Computed values

When Ba2ZrTiO6 (P4mm) is calculated with PBE, the calculated band gap is 2.40 eV. As measured, Ba2ZrTiO6 (alloy, Pm-3m) has a band gap of 3.3 eV (diffuse reflectance).

When Ge2N2O(010) surface (Cmc2_1) (8.8 Å film) is calculated with HSE06@PBE, the calculated band gap is 2.78 eV.

When the (110) surface of NaBS2 (P21/c) (8.5 Å film) is calculated with SCAN, the calculated band gap is 2.39 eV.

When KRb2Au3Sb2 (R-3m) is calculated with r2SCAN+D3(BJ), the calculated band gap is 1.33 eV.

We ran PBE on the (11-20) surface of HfZrNi2Sn2 (R3m) (6.4 Å film) and found that its calculated band gap is 0.00 eV.

When Ta2Co (I4/mcm) is calculated with PBEsol, the calculated band gap is 0.00 eV. In experiments on it, the band gap is 0 eV (C16, a metal, no gap).

We ran PBEsol on LiAuSn2(10-10) surface (P-3m1) (7.5 Å film) and found that its calculated band gap is 0.00 eV.

When InGaO3 (R3c) is calculated with HSE06, the calculated band gap is 3.41 eV. Measurements on InGaO3 (β-Ga2O3 type, C2/m) find a band gap of 3.3 eV (approximate).

When TaNb2VP4 (Cm) is calculated with LDA, the calculated band gap is 0.00 eV.

When a (110) film of Pd (about 8 Å thick, with Cu for the outermost Pd) is calculated with optB88-vdW, the calculated band gap is 0.00 eV.

When TiCoNiAl(110) surface (P4mm) (8.3 Å film) is calculated with PBE, the calculated band gap is 0.00 eV.

When tetragonal hafnium(IV) oxide(100) surface (8.9 Å film) is calculated with PBE0@PBE, the calculated band gap is 5.64 eV. In the lab, bulk HfO2 (phase not stated) shows a band gap of 5.8 eV.